PET-OMAD-S+D3(BJ) (machine-learned potential) predicts that Li3OCl (space group Pm-3m) (+0.75% biaxial strain in the (111) plane) has a volume of 10.9 Å³ per atom.
PET-OMat-S (machine-learned potential) gives V3MoO6 (space group R3, no. 146) (remark: doubtful: it relaxed to a cell whose proportions differ from the given one's by over 8%) a volume of 11.2 Å³ per atom.
EAM (force field) predicts that Fe2CuPt3Ni2 (space group Pmmm, no. 47) (remark: not the ground state) has a volume of 12.2 Å³ per atom.
PBEsol predicts that ordered MgS0.8Se0.2 (space group R3m, no. 160) has a volume of 23.2 Å³ per atom.
EAM (force field) gives hcp Pb (space group P63/mmc) a volume of 30.4 Å³ per atom. When it is measured, the volume is 29.31 Å³/atom (diffraction).
PBE+U predicts that RbCo2F6 (space group Imma, no. 74) has a volume of 15.6 Å³ per atom.
LDA gives Ge2SiC (space group P-6m2, no. 187) (at 6 GPa) (remark: doubtful: it relaxed to a cell whose proportions differ from the given one's by over 8%) a volume of 15.5 Å³ per atom.
PBEsol predicts that WNi2Cu (space group Fm-3m, no. 225) has a volume of 11.9 Å³ per atom.